DFT results

Hf3InTi2 in Cmmm, #65
functional: r2SCAN+D3(BJ)
formation energy from the elements: -0.09 eV atom⁻¹

Hf2NbSn in P4/mmm, #123
functional: RPA@r2SCAN
formation energy from the elements: -0.28 eV atom⁻¹

Ag3Al6Cu in P-3m1, #164
functional: HSE06
remark: doubtful: it includes the strain energy of another functional's geometry
formation energy from the elements: -0.06 eV atom⁻¹

NTi2 in P-3m1, #164
functional: r2SCAN
formation energy from the elements: -1.44 eV atom⁻¹
measured: NTi2 (P42/mnm): formation enthalpy -397.4 kJ/mol, or -1.373 eV/atom (handbook value quoted as experimental)

Cs2GaCl5 in I4mm
functional: AM05
formation energy from the elements: -1.58 eV atom⁻¹

Ba4MgZn3Ge4 in I-42m
functional: optB88-vdW
formation energy from the elements: -0.60 eV atom⁻¹

Co2PbSc in Fm-3m, #225
functional: PBEsol
formation energy from the elements: -0.13 eV atom⁻¹

CaZnAl in F-43m
functional: r2SCAN
formation energy from the elements: -0.11 eV atom⁻¹